{"compound": "LaCrCl3F3", "space_group": "#42", "method": "DFT (r2SCAN)", "average volume per atom [Å³ per atom]": 25}
{"compound": "CdHg3Se3Te", "space_group": "R3m", "method": "PET-OMAD-S (machine-learned potential)", "average volume per atom [Å³ per atom]": 30}
{"compound": "Pd5Au", "space_group": "#123", "method": "EAM (force field)", "average volume per atom [Å³ per atom]": 15}
{"compound": "Ti4MnIr", "space_group": "#123", "method": "DFT (r2SCAN)", "remark": "doubtful", "average volume per atom [Å³ per atom]": 15}
{"compound": "Pd3Ge4", "space_group": "#166", "method": "DFT (PBEsol)", "average volume per atom [Å³ per atom]": 17}
{"compound": "ordered Hf0.25Ti1.75TaFe", "space_group": "#12", "method": "MACE-MPA-0 (machine-learned potential)", "average volume per atom [Å³ per atom]": 16}
{"compound": "Au", "space_group": "Fm-3m", "method": "WC", "average volume per atom [Å³ per atom]": 17, "measured": "volume 16.96 Å³/atom (diffraction)"}
{"compound": "Ta2NbVS10", "space_group": "#6", "method": "rVV10", "average volume per atom [Å³ per atom]": 27}
{"compound": "dinickel boride", "space_group": "#140", "method": "BEEF-vdW", "average volume per atom [Å³ per atom]": 9, "measured": "volume 8.82 Å³/atom (diffraction)"}
{"compound": "In2Al2N3P", "space_group": "#35", "method": "DFT (r2SCAN)", "average volume per atom [Å³ per atom]": 15}
{"compound": "ordered AgGaTe0.5Se1.5", "space_group": "#42", "method": "AM05", "average volume per atom [Å³ per atom]": 27}
{"compound": "Cd2Hg2ZnSe5", "space_group": "Cm", "method": "MACE-MPA-0 (machine-learned potential)", "average volume per atom [Å³ per atom]": 29}
{"compound": "Ru5PtAg4Cu4", "space_group": "#2", "method": "DFT (r2SCAN)", "average volume per atom [Å³ per atom]": 14}
{"compound": "Mg4Zn4S3O2SeTe2", "space_group": "#25", "method": "DFT (PBEsol)", "average volume per atom [Å³ per atom]": 21}
{"compound": "BiTaO4", "space_group": "Cm", "method": "PET-OMAD-S (machine-learned potential)", "average volume per atom [Å³ per atom]": 15, "measured": "BiTaO4 (Pnna): volume 13.72 Å³/atom (diffraction)"}
{"compound": "Sc8MnFeCu6", "space_group": "Fmmm", "method": "DFT (PBEsol)", "average volume per atom [Å³ per atom]": 16}